Computed values

- β-HgS [F-43m]: PET-OMAD-S (machine-learned potential) shear modulus (Hill average) 13.85 GPa, Young's modulus (Hill average) 38.50 GPa, elastic constant C11 67.40 GPa, elastic constant C12 53.93 GPa, elastic constant C44 22.34 GPa, Poisson's ratio (Hill average) 0.390; vs measured: C11 = 81.3 GPa (β, 300 K), C12 = 62.2 GPa (β, 300 K), C44 = 26.4 GPa (cubic)
- GaAl3P2As2 [P-4m2, #115]: PET-OMat-S (machine-learned potential) volume 22.2 Å³/atom
- B2 CoAl, (001)-plane biaxial strain: -1.5%, cell clamped out of plane: PET-OMAD-S (machine-learned potential) energy relative to the unstrained cell 6.776 meV/atom, mean in-plane stress, positive in tension -6.648 GPa
- cristobalite-type BAsO4: HSE06@PBE calculated band gap 6.44 eV
- IrAu [Pm-3m, #221]: GGA-PBE volume 16.1 Å³/atom
- β-Mg2Si, -1.5% biaxial strain parallel to (001): r²SCAN density 2.060 g/cm³, mean distance to the nearest neighbour 2.718 Å, shortest distance from Si to its first shell of neighbours 2.718 Å, longest distance from Si to its first shell of neighbours 2.718 Å, strain normal to the (001) plane 0.577 %; vs measured: unstrained Mg2Si (antifluorite, Fm-3m): density = 2 g/cm³
- D022 TiAl3 [I4/mmm, #139], pressure: 6 GPa: GGA-PBE (remark: without LO-TO splitting) highest zone-center phonon frequency 370 cm-1
- NaCl-type SrS, pressure: 2 GPa: GGA-PBEsol volume 25.8 Å³/atom; vs measured: SrS (Fm-3m) at ambient pressure: volume = 27.14 Å³/atom (diffraction)
- Al3P2As [I-4m2, #119]: PET-OMat-S (machine-learned potential) shear modulus (Hill average) 43.91 GPa, Young's modulus (Hill average) 110.7 GPa, elastic constant C11 144.7 GPa, elastic constant C12 30.46 GPa, elastic constant C13 56.77 GPa, elastic constant C33 116.6 GPa
- ZnO, -0.8% biaxial strain parallel to (0001): GGA-PBEsol lattice constant a 3.212 Å, lattice constant c 5.268 Å, density 5.743 g/cm³, mean distance to the nearest neighbour 1.968 Å, shortest distance from O to its first shell of neighbours 1.968 Å, longest distance from O to its first shell of neighbours 1.974 Å; vs measured: unstrained ZnO (hexagonal (6mm), P63mc): density = 5.68 g/cm³ (single crystal); unstrained ZnO (wurtzite, P63mc): a = 3.249, c = 5.207 Å (298 K, natural zincite)
- W2Si3 [I4/mmm]: PET-OMAD-S (machine-learned potential) formation energy -0.23 eV/atom
- InI [P63/mmc, #194]: GGA-PBEsol density 5.087 g/cm³, mean distance to the nearest neighbour 3.415 Å, lattice constant a 4.632 Å, lattice constant c 8.493 Å, mean distance from the In site to its 6 nearest neighbours 3.415 Å; vs measured: InI (orthorhombic, Cmcm): density = 5.31 g/cm³ (298 K)
- AlGaP2 [R3m]: PET-OMat-S (machine-learned potential) formation energy -0.52 eV/atom
- β-Sn [I41/amd], at 8 GPa: GGA-PBEsol resistivity from phonons at 300 K (in the basal plane) 5.283 μΩ cm, resistivity from phonons at 300 K (along c) 7.814 μΩ cm, electron-phonon coupling constant λ 0.532, electrons' mean free path at 300 K 14.79 nm; vs measured: Sn (I41/amd): resistivity = 9.01 μΩ cm (in the basal plane, at 273 K, on a single crystal); Sn (I41/amd) at ambient pressure: resistivity = 13.1 μΩ cm (single crystal, along c, 298 K), electron–phonon coupling constant = 0.72 (tunnelling)
- hexagonal TiB2: RPBE volume 8.7 Å³/atom; vs measured: volume = 8.55 Å³/atom (diffraction)
- rocksalt RbH: GW (G0W0@PBE) calculated band gap 5.08 eV; vs measured: optical gap = 4.91 eV (at an unstated temperature, by optical transmission)
- ZrAl3 [Pm-3m, #221], in the unit cell of ZrIr3: LDA lowest optical phonon at the zone centre (negative if imaginary) 250.9 cm⁻¹
- ScGaAl2N4 [P4mm, #99]: GGA-PBE (remark: doubtful) mean electron effective mass 0.25 m_e
- rutile GeO2: PET-OMAD-S (machine-learned potential) (remark: without LO-TO splitting) highest zone-center phonon frequency 809 cm-1; vs measured: highest zone-centre phonon = 873 cm⁻¹ (rutile-type, 300 K, micro-Raman spectroscopy)
- clausthalite (PbSe), pressure: 4 GPa: PET-OMAD-S (machine-learned potential) (remark: without LO-TO splitting) highest zone-center phonon frequency 80 cm-1; vs measured: PbSe (Fm-3m) at ambient pressure: zone-centre TO phonon = 5.4 meV (far-infrared reflection)
- MgScB4 [Pmmm, #47]: PET-OMAD-S (machine-learned potential) transverse speed of sound in a polycrystal 6.877 km/s, elastic Debye temperature 1056 K
- ZrVC2 [R3m, #160]: MACE-MPA-0 (machine-learned potential) shear modulus (Hill average) 51.68 GPa, Young's modulus (Hill average) 141.5 GPa, elastic constant C11 250.2 GPa, elastic constant C12 152.7 GPa, elastic constant C13 128.4 GPa, elastic constant C33 308.7 GPa
- MgLi2In [Fm-3m]: GGA-PBEsol density 3.490 g/cm³, mean distance to the nearest neighbour 2.870 Å, lattice constant a 6.628 Å, mean distance from the Li site to its 8 nearest neighbours 2.870 Å
- zinc-blende AlAs [F-43m], -3.6% uniaxial strain along [110], other dimensions held: r²SCAN hole mass (harmonic mean over directions) 0.282 m_e, energy relative to the unstrained cell 14.36 meV/atom, uniaxial stress, positive in tension -5.676 GPa